Calculations on In3BSb4 (No. 215) with PET-OMAD-S (machine-learned potential) (remark: without LO-TO splitting) yield a highest phonon wavenumber at q = 0 (without LO–TO splitting) of 443 cm-1.
With PET-OMAD-S (machine-learned potential), we obtain for NaTiS2 (R-3m) (remark: without LO-TO splitting) a highest phonon wavenumber at q = 0 (without LO–TO splitting) of 385 cm-1.
Measurements on LiF (Fm-3m) at ambient pressure find a highest zone-centre phonon of 305.2 cm⁻¹. With PET-OMAD-S (machine-learned potential), we obtain for LiF (at a pressure of 10 GPa) (remark: without LO-TO splitting) a highest phonon wavenumber at q = 0 (without LO–TO splitting) of 371 cm-1.
With PBEsol, we obtain for rock-salt SnSb (No. 225) (remark: without LO-TO splitting) a highest phonon wavenumber at q = 0 (without LO–TO splitting) of 87 cm-1.
With PET-OMAD-S (machine-learned potential), we obtain for α2-Ti3Al (at a pressure of 1.5 GPa) (remark: without LO-TO splitting) a highest phonon wavenumber at q = 0 (without LO–TO splitting) of 323 cm-1.
Calculations on PbSb2O6 (No. 162) with PET-OMAD-S (machine-learned potential) (remark: without LO-TO splitting) yield a highest phonon wavenumber at q = 0 (without LO–TO splitting) of 619 cm-1.
Calculations on defect chalcopyrite ZnIn2Se4 with PBEsol (remark: without LO-TO splitting) yield a highest phonon wavenumber at q = 0 (without LO–TO splitting) of 216 cm-1.
Calculations on ZrVSi2 (P4/mmm) with PBEsol (remark: without LO-TO splitting) yield a highest phonon wavenumber at q = 0 (without LO–TO splitting) of 449 cm-1.